DFT results

Compound, Symmetry, Functional, Result, lab value
NiAs-type manganese monoselenide, -, HSE06, computed direct band gap 2.70 eV; crystallographic density D_x 5.49 g/cm³, "MnSe (F-43m): band gap 3.4 eV (film); MnSe (α, NaCl type, Fm-3m): density 5.456 g/cm³ (X-ray lattice constant)"
bismuth orthoniobate (BiNbO4), P2/c, HSE06, computed direct band gap 3.34 eV; computed E_g^SOC 3.08 eV; crystallographic density D_x 7.70 g/cm³; decomposition energy (negative if stable) 26 meV per atom, "BiNbO4 (phase not stated): band gap 2.6 eV, density 7.297 g/cm³ (from XRD lattice parameters); BiNbO4 (P-1): optical gap 3.36 eV (at an unstated temperature, by diffuse reflectance, on a polycrystal)"